Computed values

## cubic MnIr2Se4 [Fd-3m]
r2SCAN meta-GGA results
density: 8.50 g cm⁻³
energy relative to competing phases: 24 meV atom⁻¹
atomisation energy per atom: 4.45 eV atom⁻¹

## tetragonal Li5Mg2AlP4 [I-42m]
r2SCAN meta-GGA results
atomic volume: 17.1 A^3/atom

## cubic VRuIr6 [P4_332]
r2SCAN, from the optical spectrum results
plasma frequency of the conduction electrons: 4.27 eV

## monoclinic Au2SnS2 [P2_1/c]
r2SCAN meta-GGA results
E_form: -0.14 eV atom⁻¹

## tetragonal VTc4Si3 [I4/mcm], (101) slab
r2SCAN meta-GGA results
E_surf: 2.27 J m⁻²

## rhombohedral Sc2O3 [R-3c]
HSE06 hybrid DFT results
calculated band-gap energy: 6.04 eV
experimental value: Sc2O3 (cubic, Ia-3): band gap 6.0 eV

## rhombohedral MgBiSb2 [R-3m]
r2SCAN+rVV10 results
density: 6.94 g cm⁻³
energy relative to competing phases: 140 meV atom⁻¹
atomisation energy per atom: 2.56 eV atom⁻¹
density of states at the Fermi energy: 0.58 per eV per atom

## Pb3Ge10Te10S3 [R3], temperature: 300, bands: hse06, carriers: holes, doping: 19
phonons at Γ and the response to a field (r2SCAN+rVV10) results
DC dielectric constant specified in the AMSET settings: 59.0
polar phonon effective energy ħω_eff: 19 meV

## BeSiB2As4 [I-4], (100) surface
r2SCAN meta-GGA results
E_surf: 1.56 J m⁻²

## monoclinic BaRu2O8 [C2/m], (110) slab
r2SCAN meta-GGA results
E_surf: 0.08 J m⁻²

## orthorhombic MgAlSiP3 [C222_1]
r2SCAN meta-GGA results
modulus of rigidity (G): 43 GPa
elastic modulus (E): 109 GPa

## ScAlO3 [P63mc]
r2SCAN meta-GGA results
calculated band-gap energy: 4.51 eV

## trigonal Sc2Hf2C3Cl2 [P-3m1]
r2SCAN meta-GGA results
atomic volume: 15.7 A^3/atom

## tetragonal Be2SiS4 [I-4], temperature: 300
r2SCAN meta-GGA results
c-axis lattice thermal conductivity at room temperature from the Boltzmann transport equation with r2SCAN: 31.40 W/mK

## tetragonal Zn3MnO4 [I-42m]
r2SCAN+U results
density: 5.36 g cm⁻³
energy relative to competing phases: 22 meV atom⁻¹

## monoclinic ordered Rb0.75K0.25GaO2 [P2_1/c]
HSE06 hybrid DFT results
calculated band-gap energy: 4.95 eV

## tetragonal Hf5ON4 [I4/m], (310) slab
r2SCAN meta-GGA results
E_surf: 1.56 J m⁻²

## HgIBr [Cmc21]
HSE06 hybrid DFT results
calculated band-gap energy: 2.90 eV
experimental value: HgIBr (alloy, Cmc21): band gap 2.7 eV (approximate absorption edge from UV-vis diffuse reflectance)

## tetragonal Mg5In2Ga [I4/mcm], (101) slab
DFT-LDA results
work function: 3.97 eV

## monoclinic Ag2PtO3 [Cm], temperature: 900, bands: hse06, carriers: electrons, doping: 19
AMSET without the carriers' screening of phonons (r2SCAN's bands fitted to HSE06's, with spin-orbit coupling) results
n-type Seebeck coefficient S (10¹⁹ cm⁻³, 900 K, AMSET): -454 μV/K
maximum n-type power factor at 900 K (AMSET): 19.7 μW/(cm K²)
AMSET-calculated best-axis power factor (PF) at 900 K, maximized over electron concentration: 24.5 μW/(cm K²)
thermoelectric power factor (PF) anisotropy ratio, best/worst axis, with electron doping optimised for the best axis (AMSET, T = 900 K): 2.0
peak n-type ZT at 900 K with an assumed lattice thermal conductivity: 1.04

## FeN [F-43m]
HSE06 hybrid DFT results
calculated minimum direct band gap: 2.41 eV

## CdZnSb4 [P41], temperature: 300
Boltzmann equation in PET-MAD, on a structure that the potential relaxed and DFT didn't results
average lattice thermal conductivity at room temperature from the Boltzmann transport equation with a machine-learned potential: 3.68 W/mK
κ_L along the highest-κ_L direction (BTE, MLIP, 300 K): 3.97 W/mK
lowest directional lattice thermal conductivity at room temperature from the Boltzmann transport equation with a machine-learning interatomic potential: 3.10 W/mK
κ_L anisotropy (max/min) at room temperature from the phonon BTE with an ML potential: 1.28
Tr(κ_L)/3 of the isotope-pure crystal at room temperature from the phonon Boltzmann equation with an ML interatomic potential: 3.70 W/mK
average phonon broadening relative to mode frequency at room temperature from the BTE with a machine-learning force field: 1.29 %

## hexagonal Li4Pd3Pt [P-6m2]
r2SCAN meta-GGA results
bulk elastic modulus: 97 GPa

## α-GeTe [R3m]
r2SCAN+D4 results
atomic volume: 28.0 A^3/atom
experimental value: GeTe (Fm-3m): volume 27.16 Å³/atom (diffraction)